Computed values

When rhombohedral Sb₂Se₃ (No. 166) is calculated with PBE+D3(BJ), the density is 6.074 g/cm3, the mean nearest-neighbor separation is 2.836 Å, the unit cell dimension a is 4.026 Å, the cell length c is 28.08 Å and the mean first-shell distance at the Se site is 2.889 Å. Experimentally, Sb2Se3 (R-3m) has a = 4.02 Å (film, 15 nm, RHEED). Experimentally, Sb2Se3 (orthorhombic, Pnma) has a density of 5.81 g/cm³. When tetragonal Sr₂PtWO₆ (No. 87) is calculated with PBE, the density is 7.723 g/cm3, the mean nearest-neighbor separation is 2.098 Å, the unit cell dimension a is 5.365 Å, the cell length c is 9.715 Å and the average W-site bond length (6 nearest neighbors) is 1.935 Å. We ran rev-vdW-DF2 on TiMoS2Se2 (P3m1) and found that its density is 5.249 g/cm3, its mean nearest-neighbor separation is 2.461 Å, its unit cell dimension a is 3.350 Å, its cell length c is 11.91 Å and its average Mo-site bond length (6 nearest neighbors) is 2.503 Å. We ran PBE on ZrNbSi4 (F222) and found that its density is 5.255 g/cm3, its mean nearest-neighbor separation is 2.610 Å, its unit cell dimension a is 4.973 Å, its cell length b is 8.530 Å, its cell length c is 8.832 Å and its average Nb-site bond length (10 nearest neighbors) is 2.781 Å. We ran PBEsol on cubic CdNi₂O₄ (No. 227) (ε_biax = +1.5% in the (110) plane) and found that its density is 6.403 g/cm3, its mean nearest-neighbor separation is 1.977 Å, its shortest O–neighbor distance in the first coordination shell is 1.942 Å, its longest O bond length in the first coordination shell is 2.152 Å and its lattice strain perpendicular to the (110) planes is -1.822 %. When monoclinic BeMnAsCl (No. 8) is calculated with rev-vdW-DF2, the density is 4.044 g/cm3, the mean nearest-neighbor separation is 2.193 Å, the unit cell dimension a is 12.45 Å, the cell length b is 3.649 Å, the cell length c is 6.347 Å and the ∠(a, c) of the conventional cell is 96.78 deg. When orthorhombic ZrTeO₄ (No. 65) is calculated with PBEsol, the density is 5.801 g/cm3, the mean nearest-neighbor separation is 2.113 Å, the unit cell dimension a is 6.975 Å, the cell length b is 7.024 Å, the cell length c is 3.305 Å and the average Zr-site bond length (6 nearest neighbors) is 2.108 Å. We ran PBEsol on tetragonal SrSnO₂S (No. 123) and found that its density is 5.281 g/cm3, its mean nearest-neighbor separation is 2.318 Å, its unit cell dimension a is 4.112 Å, its cell length c is 5.030 Å and its average Sr-site bond length (12 nearest neighbors) is 3.135 Å. We ran PBE on monoclinic FeMoPPb (No. 6) and found that its density is 9.716 g/cm3, its mean nearest-neighbor separation is 2.416 Å, its unit cell dimension a is 6.370 Å, its cell length b is 3.204 Å, its cell length c is 6.532 Å and its ∠(a, c) of the conventional cell is 90.33 deg. When PbF2 (Fm-3m) is calculated with PBE, the density is 7.563 g/cm3, the mean nearest-neighbor separation is 2.595 Å, the unit cell dimension a is 5.994 Å and the average Pb-site bond length (8 nearest neighbors) is 2.595 Å. As measured, it has a density of 7.728 g/cm³ (cubic, single crystal) and a = 5.93 Å (β, fluorite, 298 K). We ran PBEsol on Nb2Mo2CO3 (P3m1) and found that its density is 8.432 g/cm3, its mean nearest-neighbor separation is 2.155 Å, its unit cell dimension a is 2.834 Å, its cell length c is 12.39 Å and its average O-site bond length (6 nearest neighbors) is 2.291 Å. When BaSnO2 (R3m) is calculated with PBE, the density is 5.472 g/cm3, the mean nearest-neighbor separation is 2.277 Å, the unit cell dimension a is 4.217 Å, the cell length c is 17.02 Å and the average Sn-site bond length (4 nearest neighbors) is 2.337 Å. When PdPtSbAs (P3m1) is calculated with PBEsol, the density is 10.94 g/cm3, the mean nearest-neighbor separation is 2.657 Å, the unit cell dimension a is 3.980 Å, the cell length c is 5.514 Å and the average As-site bond length (6 nearest neighbors) is 2.663 Å. When trigonal Pt₄NiAl₃ (No. 156) is calculated with PBEsol, the density is 13.42 g/cm3, the mean nearest-neighbor separation is 2.525 Å, the unit cell dimension a is 2.854 Å, the cell length c is 16.15 Å and the average Ni-site bond length (12 nearest neighbors) is 2.700 Å. When monoclinic AuAg₉InGe (No. 6) is calculated with PBEsol, the density is 10.98 g/cm3, the mean nearest-neighbor separation is 2.859 Å, the unit cell dimension a is 5.809 Å, the cell length b is 4.074 Å, the cell length c is 9.127 Å and the ∠(a, c) of the conventional cell is 108.4 deg. When cubic ordered Rb₀.₅K₀.₅MgF₃ (No. 225) is calculated with r2SCAN, the density is 3.691 g/cm3, the mean nearest-neighbor separation is 2.172 Å, the unit cell dimension a is 8.025 Å and the average Mg-site bond length (6 nearest neighbors) is 2.006 Å. When cubic Na₂PtH₆ (No. 225) (ε_biax = +1% in the (001) plane) is calculated with PBEsol, the density is 4.276 g/cm3, the mean nearest-neighbor separation is 1.850 Å, the shortest H–neighbor distance in the first coordination shell is 1.644 Å, the longest H bond length in the first coordination shell is 1.644 Å and the lattice strain perpendicular to the (001) planes is -0.683 %. When hexagonal ReMoTe₄ (No. 187) is calculated with rev-vdW-DF2, the density is 8.603 g/cm3, the mean nearest-neighbor separation is 2.719 Å, the unit cell dimension a is 3.587 Å, the cell length c is 13.73 Å and the average Re-site bond length (6 nearest neighbors) is 2.696 Å. When cubic K₂WCl₆ (No. 225) is calculated with PBEsol, the density is 3.474 g/cm3, the mean nearest-neighbor separation is 2.594 Å, the unit cell dimension a is 9.682 Å and the average W-site bond length (6 nearest neighbors) is 2.357 Å. Experimentally, it has a = 9.88 Å (K2PtCl6 type). When BaTaSbO6 (F-43m) is calculated with PBEsol, the density is 7.100 g/cm3, the mean nearest-neighbor separation is 2.074 Å, the unit cell dimension a is 7.945 Å and the average Ba-site bond length (12 nearest neighbors) is 2.809 Å. When trigonal InAl₂ (No. 164) is calculated with PBE, the density is 4.583 g/cm3, the mean nearest-neighbor separation is 2.923 Å, the unit cell dimension a is 3.064 Å, the cell length c is 7.520 Å and the average In-site bond length (12 nearest neighbors) is 3.122 Å. When tetragonal ordered PtGe₀.₅Si₀.₅ (No. 123) is calculated with PBE, the density is 12.87 g/cm3, the mean nearest-neighbor separation is 2.666 Å and the average Pt-site bond length (13 nearest neighbors) is 2.849 Å. When AgIn2 (C2/m) is calculated with PBEsol, the density is 8.658 g/cm3, the mean nearest-neighbor separation is 2.861 Å, the unit cell dimension a is 5.655 Å, the cell length b is 3.380 Å, the cell length c is 6.774 Å and the ∠(a, c) of the conventional cell is 90.20 deg. When monoclinic PdIn₂Cu₃Sn₂ (No. 6) is calculated with PBE, the density is 8.194 g/cm3, the mean nearest-neighbor separation is 2.705 Å, the unit cell dimension a is 5.210 Å, the cell length b is 4.319 Å, the cell length c is 7.070 Å and the ∠(a, c) of the conventional cell is 103.3 deg.